PBEsol+D3(BJ) gives wurtzite AlN (space group P63mc) a volume of 10.3 Å³/atom. In experiments on AlN (P63mc), the volume is 10.43 Å³/atom (diffraction). MACE-MPA-0 (machine-learned potential) gives ZnPd2Lu4Mg (space group R-3m, #166) an incompressibility of 77 GPa. DFT-PBEsol gives AlGaNSb (space group Pmm2, #25) an incompressibility of 79 GPa. GFN1-xTB (tight binding) gives In3PAs2 (space group P3m1, #156) (ordering with P3m1 symmetry, 33% of pairs unlike) a configurational energy (P63mc ordering taken as zero) of -0.510 meV atom⁻¹. HSE06@PBE predicts that Zr2SrCaO6 (space group Cmmm, #65) has a computed energy band gap of 5.17 eV. DFT-PBEsol predicts that K (space group Im-3m) has a C44 of 2.89 GPa and a ν_VRH of 0.345. In experiments on K (Im-3m), the C44 is 1.88 GPa (single crystal, 298 K, adiabatic) and the Poisson's ratio is 0.35 (bcc, polycrystal, derived from measured elastic moduli). vdW-DF-C09 gives Co2P (space group Pnma, #62) (remark: doubtful: it includes the strain energy of another functional's geometry) a ΔEf of -0.58 eV per atom. In the lab, it shows a formation enthalpy of -44.8 kcal/mol (298 K). DFT-PBE gives BiAu2AsO8 (space group C2, #5) (+1% strain applied along the [100] axis) a harmonic mean of the directional hole effective masses of 4.211 m_e, an elastic strain energy of 0.207 meV atom⁻¹ and an applied uniaxial stress (σ > 0 for tension) of 0.313 GPa. DFT-PBEsol predicts that Cu3Ir3V2 (space group P-4m2, #115) (5 GPa) has a lattice parameter along the a axis of 3.662 Å, a lattice parameter c of 7.504 Å, a mass density of 14.34 g/cc, an average nearest-neighbour interatomic distance of 2.574 Å, a shortest bond length from V to its first coordination sphere of 2.558 Å and a longest V bond length in the first coordination shell of 2.686 Å. DFT-PBEsol predicts that Ga3InB2P6 (space group P3m1, #156) has a ΔEf of -0.09 eV per atom. DFT (LDA) predicts that NiPtGeSi (space group Pmn21, #31) (under uniaxial strain of +3% in the [010] direction, other dimensions fixed) has a near-Fermi-level density of states (DOS, window half-width ≈ 0.2 eV) of 0.271 states/eV per atom and an applied uniaxial stress (σ > 0 for tension) of 7.055 GPa. revTPSS predicts that ZrHfSr2O6 (space group P4/mmm, #123) (remark: doubtful: it includes the strain energy of another functional's geometry) has a ΔEf of -3.34 eV per atom. rVV10 gives NbBiBa2O6 (space group Pmm2, #25) (remark: doubtful) a volume of 18.0 Å³/atom. DFT (LDA) gives SrSn2 (space group P6/mmm) a volume of 30.9 Å³/atom. PBE+SOC gives L12 AgAu3 (space group Pm-3m) (+1.5% biaxial strain in the (001) plane) a volume of 17.9 Å³/atom. rev-vdW-DF2 predicts that CdI2-type FeBr2 (lattice fixed to that of CoBr2) (remark: without LO-TO splitting) has a maximum zone-center phonon frequency (no LO-TO splitting) of 219 1/cm. PBE+D3(BJ) predicts that MoVS2Se2 (space group P3m1) (-1.2% biaxial strain in the (0001) plane) has a net magnetization of 0.13 μB per atom. PBE+D3 gives Na3As (space group Fm-3m, #225) (-1.5% strain applied along the [110] axis) a computed smallest valence-to-conduction band gap at the same k-point of 0.318 eV. rev-vdW-DF2 gives TiMnO2Br2 (space group Pmm2, #25) (+1% strain applied along the [100] axis) a volume of 18.7 Å³/atom. HSE06@PBE gives chalcopyrite SnMgAs2 (space group I-42d, #122) a computed energy band gap of 1.16 eV. WC predicts that AuK5O2I2 (space group Pbam, #55) (2 GPa) has a volume of 25.5 Å³/atom. Experiment gives AuK5O2I2 (Pbam) at ambient pressure a volume of 27.84 Å³/atom (diffraction). DFT-PBE predicts that Li2Pd3SC8 (space group R-3m) has a volume of 16.5 Å³/atom. MACE-MPA-0 (machine-learned potential) gives antifluorite Li2Se a lowest zone-center optical phonon frequency (negative if imaginary) of 274.3 1/cm. DFT-PBEsol predicts that CoFe (space group R-3m) has a net magnetization of 1.94 μB per atom. In the lab, CoFe (Pm-3m) shows a saturation moment per atom of 2.42 μB (ordered alloy). WC predicts that tetragonal WO3 (space group P4/ncc, #130) (+3.6% biaxial strain parallel to (001), zero out-of-plane strain) (remark: doubtful) has a harmonic mean of the directional hole effective masses of 1.546 m_e. DFT-PBE gives Pd2Ni2GeSi3 (space group Pm) (-3.6% biaxial strain in the (010) plane, other dimensions held) a near-Fermi-level density of states (DOS, window half-width ≈ 0.2 eV) of 0.250 states/eV per atom and a mean biaxial stress (tension positive) of -13.47 GPa. DFT-PBEsol predicts that AlSc2YN4 (space group P1, #1) (ordering with P1 symmetry, 50% of pairs unlike) has a volume of 11.4 Å³/atom. PET-OMAD-S (machine-learned potential) gives Sn2Ag (space group P6/mmm, #191) a volume of 23.3 Å³/atom. EAM (force field) predicts that W3Mo2 (space group C2/m) (+1.5% shear strain between [001] and [010]) has an elastic strain energy of 1.541 meV atom⁻¹ and a τ_shear of 2.075 GPa. DFT-PBEsol gives Fe4Se3Te (space group Pmm2) (+1% biaxial strain in the (001) plane) a longest Fe bond length in the first coordination shell of 2.592 Å and a strain component in the direction normal to (001) of -0.746 %. DFT-PBE gives Pb2Mo (space group P6222, #180) a C44 of 39.74 GPa, a ν_VRH of 0.314, a longitudinal sound velocity vl (polycrystalline) of 3.332 km/s, a polycrystalline shear wave velocity of 1.735 km/s and a ΘD (elastic) of 204.1 K. DFT (LDA) predicts that ZrPbO3 (space group P4mm, #99) (-0.75% (001) biaxial strain) has an elastic strain energy of 1.119 meV atom⁻¹ and a mean biaxial stress (tension positive) of -1.671 GPa.